Computed values

We ran LAK on Hg6SSe2Te3 (P3m1) and found that its heat of formation is -0.02 eV per atom. We ran DFT-r2SCAN on a 2D sheet of WMoS3Se (-0.8% in-plane uniaxial strain perpendicular to the shortest lattice vector) and found that its energy relative to the unstrained structure is 0.867 meV/atom and its uniaxial stress as force per unit width (positive for tension) is -1.085 N/m. When Hf2TiSe6 (P-3m1) is calculated with DFT-PBEsol (remark: doubtful: it includes the strain energy of another functional's geometry), the heat of formation is -1.25 eV per atom. When PdCo2Ni (Pmm2, orthorhombic) is calculated with DFT-PBEsol, the magnetization M is 1.17 μ_B/atom. When CdAl2SnO6 (P-3m1, trigonal) (+1.5% (0001) biaxial strain, out-of-plane dimension fixed) is calculated with rev-vdW-DF2 (remark: without LO-TO splitting), the ω_max(Γ) is 824 cm-1. When α-gallium oxide (+2% [0001] uniaxial strain, lateral dimensions fixed) is calculated with GFN1-xTB (tight binding), the energy relative to the unstrained structure is 2.725 meV/atom and the σ (uniaxial, tension positive) is 4.104 GPa. We ran DFT-PBEsol on Rb6ClBr5 (C2/m, monoclinic) (-1% (100) biaxial strain) and found that its me* is 0.31 mₑ. We ran PBE+D3(BJ) on 1T-platinum diselenide (P-3m1, trigonal) and found that its density of states at the Fermi level is 0.267 states/eV per atom. We ran DFT-r2SCAN on Sc3BN4 (R-3m) (remark: doubtful: the cell is unstable against strain in DFT) and found that its single-crystal elastic constant C11 is 95.21 GPa, its single-crystal elastic constant C12 is 469.4 GPa, its single-crystal elastic constant C13 is 110.8 GPa, its single-crystal elastic constant C33 is 471.4 GPa and its single-crystal elastic constant C44 is -35.87 GPa. When vanadium(III) chloride (VCl3) (R-3, rhombohedral) is calculated with rSCAN, the magnetization M is 0.50 μ_B/atom. We ran PET-OMat-S (machine-learned potential) on In2GaAl3N6 (Cm, monoclinic) (-2.25% (001) biaxial strain, out-of-plane dimension fixed) and found that its energy relative to the unstrained structure is 15.83 meV/atom and its ⟨σ∥⟩ (tension positive) is -9.447 GPa. We ran rigid-ion Morse (force field) on Mg3Ti2O7 (Cmc2_1, orthorhombic) (-1.2% (001) biaxial strain) and found that its energy relative to the unstrained structure is 2.980 meV/atom and its ⟨σ∥⟩ (tension positive) is -3.942 GPa. We ran DFT-PBEsol on PbSi5 (P2/m, monoclinic) and found that its D(E) averaged from about 0.4 eV below to about 0.4 eV above EF is 0.103 states/eV per atom. We ran DFT-r2SCAN on WSi3C4 (P3m1, trigonal) (+2.25% (0001) biaxial strain, out-of-plane dimension fixed) (remark: doubtful) and found that its energy relative to the unstrained structure is 18.92 meV/atom. When CaTiO3 (P4mm) is calculated with DFT-PBEsol, the ρ is 3.868 g/cm3, the average nearest-neighbor distance is 1.976 Å, the lattice constant a is 3.817 Å, the unit-cell parameter c is 4.006 Å and the mean Ca-site bond distance (CN = 12) is 2.771 Å. In the lab, CaTiO3 (Pnma) shows a density of 4 g/cm³. When Au2PdIn3Sn6 (Cm, monoclinic) (-0.75% (100) biaxial strain) is calculated with PET-OMAD-S (machine-learned potential), the cell volume per atom is 24.6 A^3/atom. When a 2D sheet of InGaSSe (-0.5% equibiaxial in-plane strain) is calculated with DFT-PBEsol (remark: doubtful), the E_vac − E_VBM is 5.70 eV. When AgAuTe (Cmcm, orthorhombic) is calculated with DFT-PBEsol, the lowest zone-centre optic mode frequency (negative when imaginary) is 24.90 cm-1. When Mo2STe3 (P-6m2, hexagonal) (ordered, space group P3m1, 12% unlike pairs) is calculated with rev-vdW-DF2, the ρ is 7.150 g/cm3, the average nearest-neighbor distance is 2.658 Å, the lattice constant a is 3.444 Å and the unit-cell parameter c is 27.43 Å. We ran DFT-PBEsol on CoPdPt2Ge2Si2 (I4mm, tetragonal) (+0.5% (001) biaxial strain) and found that its lattice strain perpendicular to the (001) planes is -0.382 %. When MgZnSe2 (R3m, rhombohedral) (uniaxial strain ε = +1.5% along [11-20]) is calculated with DFT-PBEsol, the ⟨ε⊥⟩ is -0.487 %. When KInSn (F-43m) is calculated with DFT-PBE (remark: without LO-TO splitting), the ω_max(Γ) is 156 cm-1. When Ga2AlPAs2 (P3m1) (+0.75% biaxial strain in the (11-20) plane) is calculated with SCAN, the me* is 0.08 mₑ. We ran HSE06@PBE on 2H-silicon carbide (+2% (0001) biaxial strain, out-of-plane dimension fixed) and found that its computed band gap is 3.35 eV. Experimentally, unstrained SiC (2H, P63mc) has a band gap of 3.3 eV (298 K, indirect, approximate). We ran PET-OMAD-S (machine-learned potential) on Cd3HgS4 (P3m1, trigonal) (remark: without LO-TO splitting) and found that its ω_max(Γ) is 292 cm-1. We ran DFT-PBE on TaW (Cmmm, orthorhombic) and found that its ρ is 17.77 g/cm3, its average nearest-neighbor distance is 2.793 Å, its lattice constant a is 3.242 Å, its lattice parameter b is 4.622 Å, its unit-cell parameter c is 4.550 Å and its mean Ta-site bond distance (CN = 8) is 2.808 Å. When iron chromite (FeCr2O4) (Fd-3m, cubic) (uniaxial strain ε = +2% along [110]) is calculated with DFT-PBEsol, the maximum site-projected spin moment is 3.025 μB, the energy relative to the unstrained structure is 2.473 meV/atom and the σ (uniaxial, tension positive) is 3.919 GPa. When Fe4N (Pm-3m) (-0.5% uniaxial strain along [001]) is calculated with rSCAN (remark: doubtful), the cell volume per atom is 10.9 A^3/atom. Experiment gives unstrained Fe4N (P-43m) a volume of 10.89 Å³/atom (diffraction). When Ru5GeSi2 (P2/m, monoclinic) (-3% (100) biaxial strain, out-of-plane dimension fixed) is calculated with MACE-MPA-0 (machine-learned potential), the energy relative to the unstrained structure is 56.10 meV/atom and the ⟨σ∥⟩ (tension positive) is -24.63 GPa. We ran DFT-PBE on B2 NiGa (Pm-3m) and found that its single-crystal elastic constant C44 is 76.54 GPa and its Poisson's ratio (Voigt–Reuss–Hill average) is 0.380. When Al4Te2SeS (P3m1, trigonal) (lattice fixed to that of Ga4Te2SeS) is calculated with MACE-MPA-0+D3(BJ) (machine-learned potential), the single-crystal elastic constant C44 is 13.37 GPa and the Poisson's ratio (Voigt–Reuss–Hill average) is 0.269. We ran DFT-PBEsol on Nb2CN (R-3m) (-0.8% uniaxial strain along [0001]) and found that its computed band gap is 0.00 eV.